DFT results

formula & symmetry & system & observed & method & result \\
\hline
sodium barium tantalum oxide Na$_2$BaTa$_2$O$_7$ & I4/mmm & - & - & hybrid DFT (HSE06) & theoretical least direct gap 3.92 eV \\
C14 TaMn$_2$ & - & transition: Néel & - & DFT (r2SCAN) & energy of disordered spins above the order 110 meV per spin; share of their size that disordered spins keep 93 %; change of pressure as the spins disorder -2.7 GPa \\
CuZn2GaS4 & I-42m & - & - & DFT (r2SCAN) & energy of formation -0.85 eV/atom \\
vanadium manganese boride VMn$_2$B$_4$ & Immm & - & - & DFT (r2SCAN) & volume 8.2 Å³/atom \\
C$_3$H$_6$ON$_2$ & I4$_1$/a & - & volume 7.97 Å³/atom (100 K, diffraction) & r2SCAN+rVV10 & volume 7.7 Å³/atom \\
iron gallium germanide FeGaGe & Fddd & (001) facet & - & DFT (r2SCAN) & work function 4.67 eV \\
Sr$_2$CuCrO$_3$S & P4/nmm & - & - & DFT (r2SCAN) & net moment 0.00 μB/atom \\
chromium titanium oxide CrTi$_2$O$_5$ & C2/c & - & - & hybrid DFT (HSE06) & theoretical band gap 1.57 eV \\
Hg2SnSe4 & I-4 & - & - & r2SCAN+rVV10 & energy of formation -0.32 eV/atom \\
yttrium gallium sulfide Y$_3$GaS$_6$ & Cmc2$_1$ & - & - & derived from r2SCAN and from the RPA on formation and cohesion (on r2SCAN's orbitals) & excess of the RPA's formation energy over the functional's -0.023 eV per atom \\
intermetallic LaNi$_4$Ga & P$\bar{6}$m2 & - & - & DFT (r2SCAN) & net moment 0.00 μB/atom \\
copper magnesium selenide Cu$_2$MgSe$_2$ & P$\bar{3}$m1 & - & - & DFT (r2SCAN) & density 5.78 g/cm³; cohesive energy 3.52 eV/atom \\